1. Rh$_2$TaMg [Fm-3m, cubic]: PBEsol computed E$_g$ 0.00 eV
2. Pb$_2$TiLiO$_6$ [I4/m, tetragonal]: rMS-RPBEl (remark: doubtful: it includes the strain energy of another functional's geometry) formation energy per atom -1.33 eV atom⁻¹
3. URh2Si2 [I4/mmm], +3.6% biaxial strain in the (110) plane: PBEsol+SOC density of states within about 0.4 eV of the Fermi energy 1.384 states/eV per atom, largest local magnetic moment (spin contribution) 1.478 μB, largest magnitude of the atomic orbital moment μ$_L$ 2.124 μB; vs lab value: URh2Si2 (I4/mmm): ordered moment = 1.96 μB (for U, at 4.2 K, by neutron diffraction, on a polycrystal)
4. Cd$_3$Ni$_2$Zr [P6/mmm, hexagonal]: PET-OMat-S (machine-learned potential) incompressibility 106 GPa
5. In$_2$Sn$_2$Ag$_3$Cu$_3$ [Pm, monoclinic]: PET-OMat-S (machine-learned potential) incompressibility 70 GPa
6. BiPbCdSb [I2$_1$2$_1$2$_1$, orthorhombic]: PET-OMat-S (machine-learned potential) (remark: without LO-TO splitting) highest-frequency Γ mode without LO–TO splitting 145 1/cm
7. MgSr$_2$H$_6$ [P-3m1, trigonal]: PBEsol incompressibility 49 GPa
8. AgAl2CuTe4 [P1]: sX-LDA (remark: doubtful: it includes the strain energy of another functional's geometry) energy relative to the I-4 ordering 60.49 meV/atom
9. TiZrThO$_6$ [Cm, monoclinic], -0.8% [100] uniaxial strain: r2SCAN (remark: doubtful) electron effective mass 3.79 mₑ
10. Cs2TaOBr5 [I4mm], at 1.5 GPa: PBEsol computed smallest valence-to-conduction band gap at the same k-point 1.741 eV
11. Sn$_2$Cu$_2$Ba [P4/nmm, tetragonal]: r2SCAN formation energy per atom -0.35 eV atom⁻¹
12. Hg$_7$CdS$_5$Se$_3$ [P3m1, trigonal]: HSE06 (remark: doubtful: it includes the strain energy of another functional's geometry) formation energy per atom -0.31 eV atom⁻¹
13. Ge$_2$Sn$_3$S$_2$Se$_8$ [P3m1, trigonal]: r2SCAN+D3(BJ) (remark: doubtful: the gap is so narrow that the bands may be inverted) directionally averaged hole effective mass (harmonic mean) 0.523 mₑ
14. Al$_2$ZnNi$_3$ [P4/mmm, tetragonal]: PET-OMat-S (machine-learned potential) elastic stiffness c44 111.5 GPa, isotropic Poisson ratio (VRH) 0.344
15. FeCsO$_2$ [Fd-3m, cubic]: r2SCAN+rVV10 (remark: not the ground state) formation energy per atom -1.67 eV atom⁻¹
16. TiAlO3 [Pnma], +3% biaxial strain in the (001) plane: WC magnetic moment per atom 0.20 μB/atom
17. MnS [P4$_2$/mnm, tetragonal]: PBEsol (remark: not the ground state) computed E$_g$ 0.00 eV
18. SnIr$_7$ [Fm-3m, cubic], +1.6% [110] uniaxial strain: HSE06 computed E$_g$ 0.00 eV
19. F6KNRb2 [Fm-3m]: PBEsol formation energy per atom -1.61 eV atom⁻¹
20. MgHgSi2As4 [Fmm2]: PET-OMAD-S (machine-learned potential) energy relative to the I-4 ordering 71.63 meV/atom
21. In$_5$As$_4$Sb [R-3m, rhombohedral]: PBEsol V/N 23.6 Å³/atom
22. HfSc$_5$N$_5$ [C2/m, monoclinic], at 3 GPa: r2SCAN distance from Hf to its farthest first-shell neighbor 2.239 Å, relative volume variation -1.503 %
23. MgSr$_2$Se$_3$ [P-3m1, trigonal], using the Sr$_2$MgS$_3$ cell parameters: HSE06 computed E$_g$ 2.69 eV
24. Ag$_3$AsO$_4$ [P-43n, cubic], at 8 GPa: HSE06 (remark: doubtful) computed smallest valence-to-conduction band gap at the same k-point 1.257 eV; vs lab value: Ag3AsO4 (P-43n) at ambient pressure: band gap = 1.6 eV (powder)
25. AlZn$_2$LiSe$_4$ [I-4, tetragonal]: SCAN+rVV10 computed smallest valence-to-conduction band gap at the same k-point 2.458 eV
26. C$_{18}$H$_{16}$Cl$_2$N$_4$O$_2$Se$_2$ [P-1, triclinic]: rVV10 directionally averaged hole effective mass (harmonic mean) 4.765 mₑ, G$_H$ 7.00 GPa, VRH Young's modulus 18.07 GPa, isotropic Poisson ratio (VRH) 0.290
27. In$_2$Ge$_2$O$_7$ [C2/m, monoclinic], at 9 GPa: PBEsol directionally averaged hole effective mass (harmonic mean) 1.709 mₑ, G$_H$ 48.88 GPa, VRH Young's modulus 132.9 GPa, isotropic Poisson ratio (VRH) 0.360, longitudinal sound velocity v$_l$ (polycrystalline) 6.094 km s⁻¹
28. In4Al3As4P3 [R3m], at 3 GPa: r2SCAN unit-cell parameter a 4.067 Å, unit-cell parameter c 70.05 Å, ρ 4.631 g/cm^3, ⟨d$_{NN}$⟩ 2.465 Å, shortest P–neighbor distance in the first coordination shell 2.330 Å, distance from P to its farthest first-shell neighbor 2.538 Å
29. SbO$_2$IF$_8$ [P2$_1$/c, monoclinic]: HSE06+D3(BJ) lowest q = 0 optical phonon frequency ν$_{opt}$ (minus sign if imaginary) 29.48 1/cm
30. InB$_5$N$_3$P$_3$ [Cm, monoclinic]: PET-OMAD-S (machine-learned potential) formation energy per atom -0.37 eV atom⁻¹
31. CuSrSeF [P4/nmm, tetragonal]: MS2 absorption edge at α = 10 μm⁻¹ 2.830 eV, R(589 nm) 21.74 %, refractive index n (λ = 589 nm) 2.738, k (589 nm) 0.143, refractive index n (λ = 193 nm) 2.624, k (193 nm) 1.897
32. C$_{12}$H$_{12}$Br$_{12}$ [P-1, triclinic]: optPBE-vdW electron effective mass 1.91 mₑ